First-principles data

* tetragonal HfTi2N3 (I4/mmm): PET-OMAD-S (machine-learned potential) bulk modulus 249 GPa
* wurtzite GeC (P63mc), (0001) biaxial strain, ε = -1%: GW (G0W0@PBE) calculated band gap 3.08 eV
* Cu3Au-type PtCu3: PBEsol lattice constant a 3.667 Å, density 12.99 g/cm³, mean distance to the nearest neighbour 2.593 Å, shortest distance from Pt to its first shell of neighbours 2.593 Å, longest distance from Pt to its first shell of neighbours 2.593 Å; vs experiment: a = 3.682 Å (ordered Cu3Au type)
* rock-salt LaS (Fm-3m), (001) biaxial strain, ε = +3%: PBEsol phonon-limited resistivity at 300 K 17.2 μΩ cm; vs experiment: unstrained LaS (NaCl type, Fm-3m): resistivity = 30 μΩ cm
* LiF, at 6 GPa: HSE06 calculated band gap 12.32 eV; vs experiment: LiF (Fm-3m) at ambient pressure: band gap = 14.4 eV
* cubic KVF3 (Pm-3m), lattice fixed to that of KMgF3: WC net magnetic moment 0.60 μB/atom
* AuGa2 (Fm-3m), at 5 GPa: MACE-MPA-0 (machine-learned potential) (remark: without LO-TO splitting) highest zone-center phonon frequency 153 cm-1
* SrAl2Ga2 (P-3m1): PBEsol resistivity times mean free path, ρλ (along c) 19.40 10⁻¹⁶ Ω m²
* trigonal In2ScN3 (P-3m1): PET-OMAD-S (machine-learned potential) elastic constant C44 86.89 GPa, Poisson's ratio (Hill average) 0.262, longitudinal speed of sound in a polycrystal 6.552 km/s, transverse speed of sound in a polycrystal 3.723 km/s, elastic Debye temperature 537.0 K
* tetragonal TaHfN (P4/nmm): PET-OMAD-S (machine-learned potential) lowest optical phonon at the zone centre (negative if imaginary) 65.82 cm⁻¹
* HfZrN2 (P4/nmm): SevenNet-0 (machine-learned potential) bulk modulus 269 GPa
* AlAs: PBEsol hole mass (harmonic mean over directions) 0.232 m_e, shear modulus (Hill average) 39.70 GPa, Young's modulus (Hill average) 100.6 GPa, elastic constant C11 107.7 GPa, elastic constant C12 54.16 GPa; vs experiment: shear modulus = 44 GPa, Young's modulus = 116 GPa, C11 = 120.2 GPa, C12 = 57.5 GPa (zincblende)
* TiTaC (P3m1): PBEsol density of states within about 0.2 eV of the Fermi level 0.967 states/eV per atom, mean Fermi velocity 2.702 10⁵ m/s, Drude plasma energy (mean over directions) 4.368 eV, Drude plasma energy (in the basal plane) 4.344 eV, Drude plasma energy (along c) 4.415 eV, resistivity times mean free path, ρλ (mean over directions) 7.991 10⁻¹⁶ Ω m²
* cubic LiZnP (F-43m), -2.25% uniaxial strain parallel to [111]: HSE06@PBE calculated smallest direct gap 2.553 eV
* beta-cristobalite SiO2 (I-42d), +3% biaxial strain in the (001) plane, other dimensions held: GLLB-SC calculated band gap 10.20 eV; vs experiment: unstrained SiO2 (quartz, P3121): band gap = 9.0 eV (approximate)
* kotulskite (PdTe) (P63/mmc), +1.5% biaxial strain in the (0001) plane: r2SCAN resistivity times mean free path, ρλ (in the basal plane) 12.04 10⁻¹⁶ Ω m², resistivity times mean free path, ρλ (along c) 6.919 10⁻¹⁶ Ω m², energy relative to the unstrained cell 4.896 meV/atom, mean in-plane stress, positive in tension 2.389 GPa
* tetragonal ordered Ti0.25Zr0.75N (P4/mmm): PBEsol resistivity from phonons at 300 K (in the basal plane) 23.08 μΩ cm, resistivity from phonons at 300 K (along c) 18.83 μΩ cm, electron-phonon coupling constant λ 1.021, electrons' mean free path at 300 K 3.729 nm
* rock-salt CdTe: AM05 volume 27.2 Å³/atom; vs experiment: CdTe (F-43m): volume = 34.01 Å³/atom (diffraction)
* tetragonal SrMoS4 (I41/a): PET-OMAD-S (machine-learned potential) lowest optical phonon at the zone centre (negative if imaginary) 32.65 cm⁻¹
* TaNb (Pm-3m): LAK (remark: doubtful: it includes the strain energy of another functional's geometry) energy of mixing from Nb and Ta in the Im-3m structure 8.969 meV/atom
* trigonal Zr2NbCN2 (P3m1): PBEsol phonon-limited resistivity at 300 K 25.4 μΩ cm
* trigonal MgCd2Te3 (P3m1): PBEsol bulk modulus 40 GPa
* cubic CoAgAl2 (Fm-3m): PBE volume 14.0 Å³/atom
* orthorhombic TiTaW2 (Cmm2): PBEsol (remark: without LO-TO splitting) highest zone-center phonon frequency 225 cm-1
* rutile SnO2 (P42/mnm), +1.5% biaxial strain in the (001) plane: PET-MAD-S 1.6 (machine-learned potential) energy relative to the unstrained cell 5.199 meV/atom, mean in-plane stress, positive in tension 4.467 GPa
* tetragonal TlGaSe2 (I4/mcm), lattice fixed to that of TlInSe2: r2SCAN mean distance to the nearest neighbour 2.726 Å, mean distance from the Ga site to its 4 nearest neighbours 2.484 Å
* orthorhombic SiPt (Pmma): WC (remark: doubtful) mean Fermi velocity 6.311 10⁵ m/s
* anti-CdCl2-type Cs2O (R-3m), at 1.5 GPa: LDA hole mass (harmonic mean over directions) 1.191 m_e
* tetragonal ordered ZnS0.5Te0.5 (P-4m2): GW (G0W0@PBE) calculated band gap 1.78 eV; vs experiment: ZnS0.5Te0.5 (alloy): band gap = 2.36 eV
* trigonal Ge5Si (P3m1), +2.25% (11-20) biaxial strain, out-of-plane dimension fixed: PBEsol calculated band gap 0.00 eV
* tetragonal Bi2O2Se (I4/mmm): PBE hole mass (harmonic mean over directions) 0.490 m_e; vs experiment: hole mass = 0.3 m_e (single crystal, transverse, ARPES)
* cubic Rb2NaRhF6 (Fm-3m): PBEsol calculated smallest direct gap 1.903 eV